{"compound": "L10 CuAu", "system": "(110) face, t_film = 12.0 Å", "method": "PBEsol", "DOS near E_F (about ±0.2 eV) [states/eV per atom]": 0.356}
{"compound": "CdI2-type HfS2", "system": "H_i^{0} center, +3% biaxial strain in the (0001) plane, 27-atom supercell", "method": "mBJ", "remark": "doubtful", "total magnetic moment per cell [μ_B]": 1}
{"compound": "MnSb2F12", "space_group": "P-1", "system": "sheet, 1 layer", "method": "r²SCAN+rVV10", "cleaving energy [J m⁻²]": 0.28}
{"compound": "As2Se3", "space_group": "#14", "system": "two-dimensional (2D) nanosheet, 2L", "method": "HSEsol", "theoretical energy band gap [eV]": 1.78, "lab value": "bulk As2Se3 (P21/c): band gap = 1.8 eV"}
{"compound": "Hg2CdTe3", "space_group": "#44", "system": "(010) face, t_film = 13.8 Å", "method": "PBEsol", "mean nearest-neighbour distance [angstrom]": 2.776, "slab thickness between the outermost nuclei [angstrom]": 11.92, "shortest interatomic contact [angstrom]": 2.763}
{"compound": "body-centered cubic Nb", "system": "(110) face, t_film = 9.2 Å", "method": "PBE", "remark": "doubtful: it includes the strain energy of another functional's geometry", "surface energy [J m⁻²]": 2.05, "lab value": "Nb (Im-3m): mean surface energy = 2.1 J/m² (high temperature, near melting point)"}
{"compound": "Fe2Ru", "space_group": "#69", "method": "PET-OMat-S (machine-learned potential)", "K_0 [GPa]": 169}
{"compound": "NbYO4", "space_group": "#4", "system": "(100) face, t_film = 15.6 Å", "method": "r2SCAN", "theoretical energy band gap [eV]": 3.17, "lab value": "bulk NbYO4 (monoclinic fergusonite, C2/c): band gap = 4.55 eV (powder, UV-vis diffuse reflectance)"}
{"compound": "Al2AgNiRu", "space_group": "#107", "system": "Al_Ru^{0} center, supercell size: 25 atoms", "method": "PBE", "DOS near E_F (about ±0.4 eV) [states/eV per atom]": 0.414}
{"compound": "cubic GaN", "system": "S_N center, 1 out of 16", "method": "PBE", "a-axis length [angstrom]": 4.621, "mean dopant-site bond length (CN = 4) [angstrom]": 2.315, "relative change in mean atomic volume [%]": 4.818}
{"compound": "MgRbCl3", "space_group": "#194", "method": "PBE", "formation energy [eV/atom]": -1.97}
{"compound": "InAgSe2", "space_group": "#129", "system": "(100) face, t_film = 3.9 Å", "method": "PBEsol", "DOS near E_F (about ±0.2 eV) [states/eV per atom]": 0.210}
{"compound": "Sc2InAl3S3Te6", "system": "sheet", "method": "PBE", "remark": "doubtful: the cell and its end members may not have kept one structure", "ΔE_mix vs. isostructural 2D InAlSTe2 and 2D ScAlSTe2 [meV/atom]": 1.680}
{"compound": "ordered Ga0.8Al0.2As0.8Sb0.2", "space_group": "#8", "system": "(010) face, t_film = 8.1 Å", "method": "PBEsol", "E_vac − E_VBM [eV]": 4.94}
{"compound": "WSTe", "space_group": "R3m", "system": "sheet, 4 layers", "method": "PET-MAD-S 1.6+D3(BJ) (machine-learned potential)", "cleaving energy [J m⁻²]": 0.52}
{"compound": "NiPdGe2", "space_group": "#11", "system": "(010) face, t_film = 3.6 Å", "method": "PW91", "remark": "doubtful: it includes the strain energy of another functional's geometry", "surface energy [J m⁻²]": 0.96}
{"compound": "ordered MoS0.5Se1.5", "space_group": "#156", "system": "Bi_Mo center (next to 6 Se), 1 out of 8", "method": "LDA", "theoretical width of the largest electronic gap close to E_F [eV]": 0.227, "theoretical energy gap between occupied and unoccupied states [eV]": 0.000}
{"compound": "SnPb3S4", "space_group": "#65", "method": "PBEsol", "formation energy [eV/atom]": -0.54}
{"compound": "ordered In0.5Al0.5As0.125P0.375Sb0.5", "space_group": "#160", "method": "r2SCAN", "theoretical energy band gap [eV]": 0.36}
{"compound": "YB6", "space_group": "Pm-3m", "system": "(111) surface, 11.7 Å film", "method": "LDA", "DOS near E_F (about ±0.2 eV) [states/eV per atom]": 0.120}
{"compound": "MnP-type PdGe", "method": "PBE", "a-axis length [angstrom]": 5.849, "b [angstrom]": 3.583, "lattice constant c [angstrom]": 6.339, "crystallographic density D_x [g/cm3]": 8.954, "mean nearest-neighbour distance [angstrom]": 2.523, "shortest interatomic contact [angstrom]": 2.523, "lab value": "a = 5.782, b = 3.481, c = 6.259 Å (diffraction, on the paper's own axes)"}
{"compound": "1T-PtSe2", "space_group": "#164", "system": "two-dimensional (2D) nanosheet, 5L", "method": "r2SCAN", "remark": "doubtful", "DOS near E_F (about ±0.2 eV) [states/eV per atom]": 0.145}
{"compound": "ordered In0.25Ga0.25Al0.5P", "space_group": "#156", "system": "(11-20) face, t_film = 5.9 Å", "method": "HSE06@PBE", "electron affinity (EA) [eV]": 4.25}
{"compound": "LiCa2Tl", "space_group": "Fm-3m", "method": "PBEsol", "DOS near E_F (about ±0.4 eV) [states/eV per atom]": 0.538}